Simulation summary

Within PBEsol, ZrCoZn [Cmcm] (+0.8% uniaxial strain along [001]) is found to have a calculated E_g of 0.00 eV. Within HSE06, tetragonal MgLuNO [P4/mmm, No. 123] is found to have a calculated E_g of 2.14 eV. Within MVS, Ca2Mg2Au4AlGa [C222] is found to have a calculated E_g of 0.00 eV. YSi2Ge2 [P-3m1] was studied in HSE06, where its calculated E_g equals 0.00 eV. Experimentally, unstrained In2Ge2O7 (C2/m) has a band gap of 4.43 eV. Within HSE06, thortveitite-type In2Ge2O7 [C2/m] (+1.5% biaxial strain in the (001) plane) is found to have a calculated E_g of 3.75 eV. In the lab, Zn4CdS5 (alloy, F-43m) shows a band gap of 3.25 eV (film, 190 nm, optical absorption). tetragonal Zn₄CdS₅ [I4̄m2, No. 119] was studied in HSE06, where its calculated E_g equals 2.95 eV. tetragonal CaZrIr₂ [P4/mmm, No. 123] (biaxially strained by -3% in the (001) plane) was studied in LDA, where its calculated E_g equals 0.00 eV. Within HSE06, monoclinic SnPbGe₄ [Cm, No. 8] is found to have a calculated E_g of 0.00 eV. Within PBEsol+D3(BJ), monoclinic InSbSeTe₂ [C2/m, No. 12] is found to have a calculated E_g of 0.00 eV. hexagonal LaPt₄Ag [P6̄m2, No. 187] was studied in r²SCAN+SOC, where its calculated E_g equals 0.00 eV. Within PBEsol, Cs2PoBr6 [Fm-3m] is found to have a calculated E_g of 2.45 eV. Measurements on PbFe0.5Nb0.5O3 (perovskite, Cm) find a band gap of 2.55 eV (powder, UV-Vis spectroscopy). Within PBEsol+U, tetragonal Pb₂FeNbO₆ [P4/mmm, No. 123] is found to have a calculated E_g of 0.24 eV. Within M06-HF, tetragonal Ba₂HfZrN₄ [I4̄, No. 82] is found to have a calculated E_g of 7.98 eV. Within r2SCAN, triclinic Al₅Ga₃O₁₂ [P1, No. 1] is found to have a calculated E_g of 4.80 eV. rhombohedral NiZrF₆ [R3̄, No. 148] was studied in r2SCAN, where its calculated E_g equals 3.39 eV. CaC2-type barium peroxide (+0.75% [001] uniaxial strain) was studied in HSE06, where its calculated E_g equals 3.78 eV.